DFT results

HSE12s predicts that HfMoC2 (No. 160) has a computed band-gap energy of 0.00 eV.
HSE12s+SOC gives NbTa2Mo6 (No. 162) a computed band-gap energy of 0.00 eV.
hybrid DFT (HSE06) predicts that Cd2HgZnS4 (No. 160) has a computed band-gap energy of 1.57 eV.
hybrid DFT (HSE06) gives SrBi2O6 (No. 162) (P = 12 GPa) a computed band-gap energy of 3.00 eV. Measurements on SrBi2O6 (P-31m) at ambient pressure find an optical gap of 1.93 eV (diffuse reflectance).
hybrid DFT (HSE06) gives TaW4Mo (No. 164) a computed band-gap energy of 0.00 eV.
hybrid DFT (HSE06) gives ScHfSb (No. 129) a computed band-gap energy of 0.00 eV.
HSE06+D3(BJ) predicts that Ti4S5Te3 (No. 156) (+2.4% [11-20] uniaxial strain) has a computed band-gap energy of 0.00 eV.
hybrid DFT (HSE06) predicts that A15 Cr3Ge ((111) biaxial strain, ε = -1.5%) has a computed band-gap energy of 0.00 eV. When unstrained Cr3Ge (A15, Pm-3n) is measured, the band gap is 0 eV (a metal, no gap).
DFT (r2SCAN) predicts that barium triselenide (No. 41) has a computed band-gap energy of 0.81 eV. When BaSe3 (P-421m) is measured, the band gap is 1.6 eV (powder, optical absorption edge).
hybrid DFT (HSE06) predicts that Ti5VC3 (No. 157) has a computed band-gap energy of 0.00 eV.
PBEsol+SOC gives MgAgBi (P63mc) a computed band-gap energy of 0.00 eV.
DFT (LDA) predicts that Cs3Rb3Cl2Br4 (No. 5) has a computed band-gap energy of 3.94 eV.
DFT (r2SCAN) gives AgSbSn (No. 38) a computed band-gap energy of 0.00 eV.
hybrid DFT (HSE06) predicts that SrScF5 (No. 2) has a computed band-gap energy of 7.73 eV.
SCAN+rVV10 predicts that CdPbSeTe (No. 156) has a computed band-gap energy of 1.03 eV.
hybrid DFT (HSE06) gives MgHgSn2P4 (I-4) (-1.6% uniaxial strain along [001]) a computed band-gap energy of 1.29 eV.